Computed values

## NiAu3In (I4mm), -2% biaxial strain in the (100) plane
r2SCAN results
volume: 16.9 Å³ per atom

## Ag3O2 (R-3m)
PBEsol results
volume: 15.9 Å³ per atom

## GeO8Sn3 (P2/m)
PET-OMat-S (machine-learned potential) results
volume: 11.9 Å³ per atom

## LiNbO3-type zinc metastannate, uniaxial strain ∥ [1-100]: +1.2%
PBEsol results
volume: 11.4 Å³ per atom

## Co2RuTa (I4/mmm), +0.8% biaxial strain parallel to (001)
PBEsol results
volume: 12.7 Å³ per atom

## Cd2CuSe4Sn (Imm2)
r²SCAN+rVV10 results
volume: 24.5 Å³ per atom

## A15 Mo3Ge (Pm-3n), at 4.5 GPa
MACE-MPA-0 (machine-learned potential) results
volume: 15.1 Å³ per atom

## Al8CuGd2Ge4Pt (C2/m)
HSE06 results
volume: 19.3 Å³ per atom

## HgWO4 (mercury(II) tungstate) (C2/c)
r2SCAN results
volume: 14.1 Å³ per atom
experimental value: volume 13.47 Å³/atom (295 K, diffraction)

## Br3IMgRb2 (Immm), at p = 1.5 GPa
HSE06 results
volume: 35.3 Å³ per atom

## BeCu4S5 (R3m), +1% biaxial strain parallel to (11-20)
PBEsol results
volume: 16.5 Å³ per atom

## thiourea (CH4N2S) phase VI (Pnma), at p = 1 GPa
rVV10 results
volume: 9.9 Å³ per atom

## Hf3S (P6_322)
mBEEF results
volume: 20.1 Å³ per atom

## B19 TiAu (Pmma), +1.5% uniaxial strain along [010]
EAM (force field) results
volume: 18.0 Å³ per atom
experimental value: unstrained TiAu (Pm-3m): volume 17.23 Å³/atom (diffraction)

## BaFLaSe2 (P4/nmm)
HSE06 results
volume: 28.5 Å³ per atom

## Al2As2Ga3InSb4 (P1)
MACE-MPA-0 (machine-learned potential) results
volume: 28.6 Å³ per atom

## GeSi10C5 (P3m1), at 12 GPa
GFN1-xTB (tight binding) results
volume: 12.7 Å³ per atom

## Ge2Si5 (R3m)
GFN1-xTB (tight binding) results
volume: 22.6 Å³ per atom

## PdNiGe2 (P21/m), at 3 GPa
HSE06 results
volume: 14.3 Å³ per atom

## Cu2GeS3 (Imm2)
PBEsol results
volume: 18.1 Å³ per atom

## Mo2Ru3W (P-6m2)
r2SCAN results
volume: 14.7 Å³ per atom

## B20 chromium monosilicide, uniaxial strain ∥ [110]: -1.5%
BEEF-vdW results
volume: 12.0 Å³ per atom
experimental value: unstrained CrSi (P213): volume 12.33 Å³/atom (diffraction)

## BaSb2Nb2O9 (I4/mmm)
r²SCAN+D3(BJ) results
volume: 13.0 Å³ per atom

## CaGa4Pd2Si2Sr (C2)
r2SCAN results
volume: 18.8 Å³ per atom

## C2O4Pt (P2_1/c)
PBEsol results
volume: 13.8 Å³ per atom

## Co4Ni5Pt (C2/m)
PBEsol results
volume: 10.9 Å³ per atom

## SnTi2 (P6_3/mmc), -1.2% biaxial strain parallel to (10-10)
r²SCAN+SOC results
volume: 17.8 Å³ per atom
experimental value: unstrained SnTi2 (P63/mmc): volume 17.81 Å³/atom (diffraction)

## CoMn2O6Ta (P1)
PBEsol results
volume: 10.6 Å³ per atom

## NiAs-type barium monoxide, at p = 8 GPa
HSE06 results
volume: 18.7 Å³ per atom

## CsPbCO3H (P-6m2)
r2SCAN results
volume: 17.9 Å³ per atom

## Au7Cu (Cmmm)
r2SCAN results
volume: 16.8 Å³ per atom

## CsErTe2 (R-3m)
MACE-MPA-0 (machine-learned potential) results
volume: 39.7 Å³ per atom